crystal & space group & case & method & remark & E_f [eV per atom] & lab value \\
\hline
beta-Sb2Te3 & - & - & r2SCAN+D3(BJ) & doubtful: it includes the strain energy of another functional's geometry & -0.07 & Sb2Te3 (R-3m): formation enthalpy -58.9 kJ/mol (at 298 K, by electromotive force measurements) \\
La3FeAl2O9 & Cmmm & - & rev-vdW-DF2 & doubtful: it includes the strain energy of another functional's geometry & -3.25 & - \\
BSbO4 & P6422 & - & MACE-MPA-0 (machine-learned potential) & - & -1.65 & - \\
GaSb & - & - & DFT (LDA) & - & -0.14 & formation enthalpy -42 kJ/mol, or -0.22 eV/atom (298 K, thermochemical tables) \\
PtVSe2Te2 & P2/m, no. 10 & - & PBE+D3(BJ) & - & -0.34 & - \\
PdTe2 & P63/mmc, no. 194 & - & PET-MAD-S 1.6 (machine-learned potential) & doubtful: it includes the strain energy of another functional's geometry & -0.16 & PdTe2 (P-3m1): formation enthalpy -75.75 kJ/mol, or -0.2617 eV/atom (298.15 K, solution calorimetry) \\
Cu7AgO4 & P2/m, no. 10 & - & WC & - & -0.37 & - \\
Sr2NaSiI & P4mm, no. 99 & - & DFT-PBEsol & - & -0.59 & - \\
HfMnO3 & R3c, no. 161 & - & DFT-r2SCAN & not the ground state; doubtful: it includes the strain energy of another functional's geometry & -3.11 & - \\
PtRuGeSi & Pmc21 & - & DFT-PBE & - & -0.51 & - \\
L10 CuNi & P4/mmm, no. 123 & - & DFT-r2SCAN & - & 0.09 & - \\
Sc2MgO4 & Fd-3m, no. 227 & - & MACE-MPA-0 (machine-learned potential) & - & -3.43 & - \\
AlBiO3 & R-3c, no. 167 & - & DFT-r2SCAN & - & -2.20 & - \\
HfAl4GeSi2O14 & Cm, no. 8 & - & WC & doubtful: it includes the strain energy of another functional's geometry & -2.78 & - \\
Pb5C3Ge2 & R3m, no. 160 & - & MACE-MPA-0 (machine-learned potential) & - & 0.51 & - \\
CuPtV2Sc2 & P4/mmm, no. 123 & - & BLYP & doubtful: it includes the strain energy of another functional's geometry & -0.15 & - \\
Ru2LaCaO6 & Fm-3m, no. 225 & - & DFT-r2SCAN & - & -2.10 & - \\
ordered ZnS0.5Se0.5 & P3m1, no. 156 & - & PW91 & doubtful: it includes the strain energy of another functional's geometry & -0.76 & - \\
CoFe2Ni & I4/mmm, no. 139 & - & DFT-PBEsol & - & 0.01 & - \\
Si2C3 & R3m, no. 160 & - & DFT (LDA) & doubtful: it includes the strain energy of another functional's geometry & 0.48 & - \\
In4CdMgS8 & F-43m, no. 216 & - & DFT-r2SCAN & - & -0.93 & - \\
LiTi2S4 & Fd-3m & - & DFT-PBEsol & - & -1.41 & - \\
BP & - & atomically thin sheet & PET-OMat-S (machine-learned potential) & - & -0.04 & - \\
CdMgSSe & R3m, no. 160 & - & PET-MAD-S 1.6 (machine-learned potential) & - & -1.12 & - \\
Ag6STeI2 & C2, no. 5 & - & PET-MAD-S 1.6 (machine-learned potential) & - & -0.20 & - \\
ordered Mg0.8Zn0.2O & I4/m, no. 87 & - & PBE+D3(BJ) & doubtful: it includes the strain energy of another functional's geometry & -2.57 & - \\
In3BP2As2 & Pm, no. 6 & - & PBE+D3 & doubtful: it includes the strain energy of another functional's geometry & 0.04 & - \\
InAl3P2As2 & Fmm2, no. 42 & - & PBEsol+SOC & doubtful: it includes the strain energy of another functional's geometry & -0.42 & - \\
CuPb3O4 & Fmm2 & - & r2SCAN+rVV10 & doubtful: it includes the strain energy of another functional's geometry & -1.12 & - \\
MoWS2Se2 & P-6m2, no. 187 & - & DFT-r2SCAN & doubtful: it includes the strain energy of another functional's geometry & -0.79 & - \\
Sn2PbZnO6 & Cm, no. 8 & - & DFT-PBE & - & -1.44 & - \\
AlBaPO3F2 & P-62c, no. 190 & - & revPBE & doubtful: it includes the strain energy of another functional's geometry & -2.30 & - \\